Simulation summary

[DFT (r2SCAN)] Sr23Hf4OsO32 [Cmmm, No. 65]: heat of formation = -3.0 eV/atom
[DFT (r2SCAN)] Ta5N6 [P63/mcm, No. 193]: crystal elongation from the Wulff construction = 1, flatness of the equilibrium crystal shape = 1.02, average surface energy of the equilibrium crystal shape = 2.18 J/m2, E_f of a 5 nm nanoparticle = -1.120 eV/atom, equilibrium morphology sphericity = 0.95
[DFT (r2SCAN)] MgCN2 (magnesium carbodiimide) [R-3m, No. 166]: mass density = 2.47 g/cm³, energy relative to competing phases = -317 meV per atom, E_coh = 5.48 eV/atom
[r²SCAN+rVV10] Y5GeS4 [I4/m, No. 87]: incompressibility = 93 GPa
[r²SCAN, against HSE06's band edges] BeSiAsP [Cc, No. 9], Pd_Si: donor transition level below the conduction band minimum = 1.27 eV
[DFT (r2SCAN)] TiTaO4 [I41md, No. 109]: calculated lowest direct bandgap = 0.33 eV
[DFT (r2SCAN)] NiGaAlO4 [Imma, No. 74]: shear modulus G = 104 GPa, modulus of elasticity = 269 GPa
[r²SCAN+rVV10] LaBiSe3 [Pnma, No. 62]: shear modulus G = 24 GPa, modulus of elasticity = 63 GPa
[hybrid DFT (HSE06)] La2MgHfO6 [R-3, No. 148]: heat of formation = -3.4 eV/atom
[DFT (r2SCAN)] CuBe2GaTe4 [I-42m, No. 121]: ε_∞ (r2SCAN) = 8.68
[DFT (r2SCAN)] NbW4(111) [C2/m, No. 12]: E_vac − E_F = 4.7 eV
[r²SCAN+U+rVV10] 1T-chromium ditelluride: mass density = 6.46 g/cm³, energy relative to competing phases = 37 meV per atom, DOS at the Fermi level = 0.46 per eV per atom
[DFT (r2SCAN)] FeCo4Ga [P3m1], (10-13) surface: surface energy σ = 2.2 J/m2
[r²SCAN+rVV10] Ba2AuBi [Fm-3m, No. 225]: incompressibility = 35 GPa
[DFT (r2SCAN)] Ta2CoSi2 [C2/m], (31-2) surface: E_vac − E_F = 4.3 eV
[DFT (r2SCAN)] Y2Ge [Pnma, No. 62]: heat of formation = -0.8 eV/atom
[G0W0@r²SCAN] MgHg2Se3 [Imm2]: calculated G0W0 band gap = 1.09 eV
[DFT (r2SCAN)] Ca5LaPd6 [Cmmm]: cell volume per atom = 22 Å^3/atom
[G0W0@r²SCAN] BaNd2Sc2O7 [P42/mnm, No. 136] (remark: 4f levels left out): calculated G0W0 band gap = 5.94 eV
[DFT (r2SCAN)] CaLa2Sb2 [I4/mmm, No. 139]: calculated E_g = 0.0 eV
[DFT (r2SCAN)] La5Te3 [Pnma, No. 62]: shear modulus G = 22 GPa, modulus of elasticity = 57 GPa
[r²SCAN+rVV10] HfAsSe [Immm]: incompressibility = 108 GPa
[DFT (r2SCAN)] Fe5Ir3 [Cmmm, No. 65]: cell volume per atom = 13 Å^3/atom
[DFT (r2SCAN)] Ti7GeO16 [Pc]: shear modulus G = 98 GPa, modulus of elasticity = 259 GPa
[r²SCAN, of the electrons alone, at long wavelengths] ilmenite-type zinc metagermanate: RI = 2.002, double refraction = 0.043
[DFT (r2SCAN)] LiSc3Ru2 [P4/mmm, No. 123]: magnetization M = 0.0 Bohr magnetons per atom
[DFT (r2SCAN)] Sc8Ni2Ru(100) [C2/m, No. 12], NSP calculation: surface energy σ = 1.4 J/m2
[DFT (r2SCAN)] Tm2Hg [Pnma, No. 62]: mass density = 11.52 g/cm³, energy relative to competing phases = -83 meV per atom, DOS at the Fermi level = 0.23 per eV per atom
[G0W0@r²SCAN, before the exciton] Ga2GeO5 [Pnnm, No. 58]: one-shot GW bandgap before subtracting the exciton binding energy = 5.36 eV
[the study of a defect (r²SCAN, against HSE06's band edges)] Mg5ZnN4 [Pmmn, No. 59], Al_i: ΔH_f of the defect at E_F = E_VBM + E_g/2 in its most favorable growth limit = 0.83 eV, midgap interstitial formation energy E_form relative to the elemental phase = -2.00 eV
[r²SCAN+U] PbNi7B16O32 [C2]: incompressibility = 181 GPa
[DFT (r2SCAN)] InPS4 [I-4, No. 82]: cell volume per atom = 25 Å^3/atom; vs measured: volume = 23.87 Å³/atom (diffraction)